First-principles data

lanthanum orthoferrite (LaFeO3)
functional: r2SCAN+rVV10
volume: 12.0 Å³/atom
experiment: volume 12.10 Å³/atom (50 K, diffraction)

Heusler Ni2NbGa in Fm-3m
functional: vdW-DF3-opt2
formation energy: -0.35 eV/atom